1. hcp nickel, +3% uniaxial strain along [0001]: PBEsol+SOC total magnetic moment per atom 0.6 μB per atom [measured: unstrained Ni (fcc, Fm-3m): saturation moment per atom 0.61 μB]
2. Ag4Co3Cu5 [P3m1]: DFT (PBEsol) total magnetic moment per atom 0.4 μB per atom
3. Ge4NdRh6 [P-6m2]: AM05 density of electronic states g(E) within roughly 0.4 eV on either side of the Fermi level 0.416 states/eV per atom
4. tantalum(IV) sulfide [R-3m], +1.5% shear strain between [11-20] and [0001]: r2SCAN+D3(BJ) average nearest-neighbor distance ⟨d_NN⟩ 2.465 angstrom, shortest center-to-vertex distance in the Ta coordination polyhedron 2.465 angstrom, maximum first-shell Ta–neighbour separation r_max 2.465 angstrom
5. AuNiPd6 [P4/mmm], spins alternating (100) planes: DFT (r2SCAN) density of electronic states g(E) within roughly 0.4 eV on either side of the Fermi level 1.272 states/eV per atom, max. atomic spin moment m_s 1.101 μ_B, total energy relative to the FM-initialised calculation 93.02 meV per Ni atom
6. WAlO4 [P21/c]: vdW-DF2 (remark: doubtful: it includes the strain energy of another functional's geometry) energy relative to the C2/m ordering 114.5 meV atom⁻¹
7. CdPb4S5 [I4/mmm], -1% uniaxial strain along [100]: hybrid DFT (HSE06) calculated E_g^dir 1.307 eV, E_strain 0.576 meV atom⁻¹, uniaxial tensile stress (negative in compression) -0.649 GPa
8. D022 NbNi3, -1.5% biaxial strain in the (001) plane: vdW-DF-cx density of electronic states g(E) within roughly 0.2 eV on either side of the Fermi level 0.420 states/eV per atom, ⟨v_F⟩ 4.014 10⁵ m/s
9. Mn2B [I4/mcm], -1.5% biaxial strain in the (001) plane: DFT (r2SCAN) cell volume per atom 8 Å³/atom [measured: unstrained Mn2B (I4/mcm): volume 9.29 Å³/atom (diffraction)]
10. Ag2BiPd3 [Cmmm]: hybrid DFT (HSE06) (remark: doubtful: it includes the strain energy of another functional's geometry) heat of formation -0.3 eV/atom
11. GeO4Sc2 [R-3m], at 6 GPa: hybrid DFT (HSE06) calculated E_g^dir 3.175 eV
12. HfO10V2W [P4]: r2SCANh (remark: doubtful: the cell's symmetry or starting geometry may have kept it from a lower structure) calculated E_g^dir 2.181 eV
13. cubic trihafnium tetranitride [I-43d], -1.2% uniaxial strain along [111]: DFT (PBEsol) cell volume per atom 10 Å³/atom [measured: unstrained Hf3N4 (I-43d): volume 10.75 Å³/atom (diffraction)]
14. Ag2Cd6Ga [P-3m1]: DFT (r2SCAN) density ρ 8.829 g/cm³, average nearest-neighbor distance ⟨d_NN⟩ 2.865 angstrom, lattice parameter along the a axis 4.881 angstrom, unit-cell parameter c 8.749 angstrom, ⟨d⟩ from the Cd site to its 14 NNs 3.169 angstrom
15. InS3Sb3Te3 [Pm], on the lattice of BiSb3S3Te3: GW (G0W0@r2SCAN) calculated E_g^dir 0.896 eV
16. Ag6BrClO2 [Cmmm]: DFT (PBEsol) density ρ 7.581 g/cm³, average nearest-neighbor distance ⟨d_NN⟩ 2.364 angstrom, lattice parameter along the a axis 8.782 angstrom, b-axis lattice constant 8.857 angstrom, unit-cell parameter c 4.475 angstrom, ⟨d⟩ from the Ag site to its 2 NNs 2.239 angstrom